| compound | symmetry | system | theory | remark | result | measured |
|---|---|---|---|---|---|---|
| Hg2SSe | P3m1 | +3% biaxial strain in the (0001) plane | DFT-PBEsol | - | a-axis lattice constant 4.379 Å; lattice constant c 6.783 Å; D$_{calc}$ 7.550 g/cm3; mean NN distance 2.608 Å; shortest Se nearest-neighbour distance 2.667 Å; distance from Se to its farthest first-shell neighbor 2.688 Å | - |
| Mn$_2$SiTeO$_7$ | Cm | - | DFT-PBEsol | - | a-axis lattice constant 6.320 Å; lattice constant b 8.139 Å; lattice constant c 5.070 Å; D$_{calc}$ 4.819 g/cm3; mean NN distance 1.813 Å; lattice parameter β (conventional cell) 93.66 degrees | - |
| Cd$_2$HgSeTe$_2$ | P3m1 | - | DFT-r2SCAN | - | a-axis lattice constant 4.562 Å; lattice constant c 11.10 Å; D$_{calc}$ 6.306 g/cm3; mean NN distance 2.750 Å; shortest Te nearest-neighbour distance 2.817 Å; distance from Te to its farthest first-shell neighbor 2.841 Å | - |
| PtNiSi | P63/mmc | at 5 GPa | DFT-PBEsol | - | a-axis lattice constant 3.957 Å; lattice constant c 5.375 Å; D$_{calc}$ 12.84 g/cm3; mean NN distance 2.407 Å; shortest Ni nearest-neighbour distance 2.285 Å; distance from Ni to its farthest first-shell neighbor 2.285 Å | - |
| WMoReS$_6$ | - | freestanding sheet, -2.4% in-plane uniaxial strain perpendicular to the shortest lattice vector | DFT-r2SCAN | - | a-axis lattice constant 3.264 Å; lattice constant b 16.39 Å; mean NN distance 2.384 Å; thickness excluding van der Waals radii 3.083 Å; shortest W nearest-neighbour distance 2.390 Å; distance from W to its farthest first-shell neighbor 2.416 Å | - |
| Tm3Mn8In | P63/mmc | - | DFT-PBE | - | a-axis lattice constant 5.287 Å; lattice constant c 16.54 Å | - |
| Re2FeCo20B6 | Fm-3m | - | DFT-PBE | - | a-axis lattice constant 10.44 Å | - |
| Ti$_3$Hf$_2$C$_2$N$_3$ | Imm2 | (001)-plane biaxial strain: +1% | DFT-r2SCAN | - | a-axis lattice constant 3.151 Å; lattice constant b 4.459 Å; lattice constant c 15.47 Å; D$_{calc}$ 8.655 g/cm3; mean NN distance 2.178 Å; shortest Hf nearest-neighbour distance 2.222 Å | - |
| NiAl | R$\bar{3}$m | (0001)-plane biaxial strain: -0.8% | DFT-PBE | - | a-axis lattice constant 2.709 Å; lattice constant c 11.76 Å; D$_{calc}$ 5.712 g/cm3; mean NN distance 2.507 Å; shortest Al nearest-neighbour distance 2.507 Å; distance from Al to its farthest first-shell neighbor 2.709 Å | unstrained NiAl (Pm-3m): density = 5.86 g/cm³ |
| In2GaAlSbAs3 | Cm | -1.5% uniaxial strain along [100] | DFT-PBEsol | - | a-axis lattice constant 13.88 Å; lattice constant b 4.243 Å; lattice constant c 7.362 Å; D$_{calc}$ 5.231 g/cm3; mean NN distance 2.538 Å; shortest Al nearest-neighbour distance 2.447 Å | - |
| monoclinic Li2ZrO3 | C2/c | +1.5% biaxial strain in the (001) plane | DFT-PBE | - | a-axis lattice constant 5.528 Å; lattice constant b 9.213 Å; lattice constant c 5.451 Å; D$_{calc}$ 3.994 g/cm3; mean NN distance 2.088 Å; shortest Li nearest-neighbour distance 2.059 Å | Li2ZrO3 (C2/c): a = 5.422, b = 9.022, c = 5.419 Å (neutron powder diffraction, on the paper's own axes); unstrained Li2ZrO3 (C2/c): density = 4.15 g/cm³ |
| In$_4$SiO$_8$ | C2/m | P = 1.5 GPa | DFT-r2SCAN | - | a-axis lattice constant 13.01 Å; lattice constant b 3.170 Å; lattice constant c 10.05 Å; D$_{calc}$ 6.182 g/cm3; mean NN distance 1.961 Å | - |
| Li$_2$Sb$_2$O$_3$Te$_3$ | R3 | - | DFT-PBEsol | - | a-axis lattice constant 5.622 Å; lattice constant c 22.57 Å; D$_{calc}$ 5.551 g/cm3; mean NN distance 2.346 Å; shortest Te nearest-neighbour distance 2.946 Å; distance from Te to its farthest first-shell neighbor 3.350 Å | - |
| tetragonal Pt$_2$Si | - | (001)-plane biaxial strain: +1% | DFT-PBEsol | - | a-axis lattice constant 3.969 Å; lattice constant c 5.864 Å; D$_{calc}$ 15.04 g/cm3; mean NN distance 2.467 Å; shortest Pt nearest-neighbour distance 2.467 Å; distance from Pt to its farthest first-shell neighbor 2.932 Å | unstrained Pt2Si (ZrH2 type, I4/mmm): a = 3.93, c = 5.92 Å; unstrained Pt2Si (α, ZrH2 type, I4/mmm): density = 15.196 g/cm³ (at 34 at.% Si, X-ray density) |
| Cu$_6$SeS$_5$ | P3m1 | P = 4.5 GPa | DFT-PBE | - | a-axis lattice constant 3.767 Å; lattice constant c 16.41 Å; D$_{calc}$ 5.109 g/cm3; mean NN distance 2.212 Å; shortest Cu nearest-neighbour distance 2.186 Å; distance from Cu to its farthest first-shell neighbor 2.352 Å | - |
| rhombohedral BiFeO$_3$ | R3c | (0001)-plane biaxial strain: -3% | DFT-PBE | not the ground state | a-axis lattice constant 5.403 Å; lattice constant c 14.11 Å; D$_{calc}$ 8.740 g/cm3; mean NN distance 2.035 Å; shortest Bi nearest-neighbour distance 2.365 Å; distance from Bi to its farthest first-shell neighbor 2.449 Å | unstrained BiFeO3 (R3c): density = 8.37 g/cm³; unstrained BiFeO3 (rhombohedral R3c): a = 5.58, c = 13.874 Å (powder, XRD Rietveld) |
| Cu2TeSe | P-6m2 | - | DFT-PBEsol | - | a-axis lattice constant 4.122 Å; lattice constant c 17.87 Å; D$_{calc}$ 6.322 g/cm3; mean NN distance 2.439 Å | - |
| LaCeNiO$_4$ | I4mm | (001)-plane biaxial strain: +3% | DFT-PBE | - | a-axis lattice constant 3.859 Å; lattice constant c 12.76 Å; D$_{calc}$ 7.023 g/cm3; mean NN distance 2.094 Å; shortest O nearest-neighbour distance 1.930 Å; distance from O to its farthest first-shell neighbor 2.291 Å | - |
| Pt$_3$TeSe$_5$ | P3m1 | - | PBE+D3(BJ) | - | a-axis lattice constant 3.824 Å; lattice constant c 14.54 Å; D$_{calc}$ 9.994 g/cm3; mean NN distance 2.554 Å | - |
| Pb4TeSe3 | Pm-3m | - | DFT-PBEsol | - | a-axis lattice constant 6.182 Å; D$_{calc}$ 8.388 g/cm3; mean NN distance 3.091 Å; shortest Pb nearest-neighbour distance 3.091 Å; distance from Pb to its farthest first-shell neighbor 3.091 Å | - |
| CsCrSn$_3$O$_8$ | Cm | - | PBE+U | - | a-axis lattice constant 14.97 Å; lattice constant b 3.237 Å; lattice constant c 10.62 Å; lattice parameter β (conventional cell) 134.5 degrees | - |
| LiRh3Co2O8 | R3m | - | PBE+U | - | a-axis lattice constant 6.036 Å; lattice constant c 14.41 Å | - |
| Sc$_4$InN$_5$ | R$\bar{3}$m | - | DFT (LDA) | - | a-axis lattice constant 3.173 Å; lattice constant c 38.52 Å; D$_{calc}$ 5.411 g/cm3; mean NN distance 2.226 Å | - |
| Ba3Zr2S7 | I4/mmm | -1.6% biaxial strain in the (001) plane | DFT-PBE | - | a-axis lattice constant 4.944 Å; lattice constant c 25.97 Å; D$_{calc}$ 4.284 g/cm3; mean NN distance 2.688 Å; shortest Zr nearest-neighbour distance 2.474 Å; distance from Zr to its farthest first-shell neighbor 2.608 Å | unstrained Ba3Zr2S7 (I4/mmm): a = 4.998, c = 25.502 Å (295 K, diffraction) |
| Sr2TiPbO6 | P4/mmm | - | DFT-PBE | - | a-axis lattice constant 4.125 Å; lattice constant c 8.200 Å; D$_{calc}$ 6.263 g/cm3; mean NN distance 2.162 Å | - |
| Ta2O5 | Pmm2 | +1% biaxial strain in the (100) plane | DFT-PBE | - | a-axis lattice constant 3.859 Å; lattice constant b 7.490 Å; lattice constant c 6.293 Å; D$_{calc}$ 8.068 g/cm3; mean NN distance 1.951 Å; shortest O nearest-neighbour distance 1.926 Å | unstrained Ta2O5 (phase not stated): density = 8.2 g/cm³ (given as specific gravity) |
| HFeO$_2$ | Cmcm | - | DFT-PBEsol | not the ground state | a-axis lattice constant 2.998 Å; lattice constant c 3.819 Å | a = 3.08, b = 12.5, c = 3.87 Å (295 K, on the paper's own axes) |
| β-Cu2HgI4 | I-42m | -2.4% uniaxial strain along [110] | DFT-PBE | - | a-axis lattice constant 6.079 Å; lattice constant c 13.09 Å; D$_{calc}$ 5.736 g/cm3; mean NN distance 2.664 Å; shortest Cu nearest-neighbour distance 2.625 Å; distance from Cu to its farthest first-shell neighbor 2.631 Å | unstrained Cu2HgI4 (tetragonal (red), I-42m): density = 6.116 g/cm³; unstrained Cu2HgI4 (β (low-temperature, tetragonal), I-42m): a = 6.09 Å (X-ray diffraction) |
| Eu$_2$PtCu$_2$Si$_5$ | Ibam | - | PBE+U | - | a-axis lattice constant 10.09 Å; lattice constant b 11.67 Å; lattice constant c 5.930 Å | - |
| cubic GeTe | - | - | DFT-PBEsol | - | a-axis lattice constant 5.906 Å; D$_{calc}$ 6.455 g/cm3; mean NN distance 2.953 Å | a = 6.01 Å (rocksalt), density = 6.16 g/cm³ (cubic, 298 K) |
| Gd$_3$Pt$_8$Sn$_3$ | Pnnm | - | PBE+U | - | a-axis lattice constant 9.419 Å; lattice constant b 13.27 Å; lattice constant c 4.538 Å | - |
| H$_2$ZrTeO$_6$ | R$\bar{3}$ | P = 16 GPa | DFT-r2SCAN | - | a-axis lattice constant 4.568 Å; lattice constant c 14.28 Å; D$_{calc}$ 6.115 g/cm3; mean NN distance 1.521 Å; shortest H nearest-neighbour distance 1.405 Å; distance from H to its farthest first-shell neighbor 1.405 Å | - |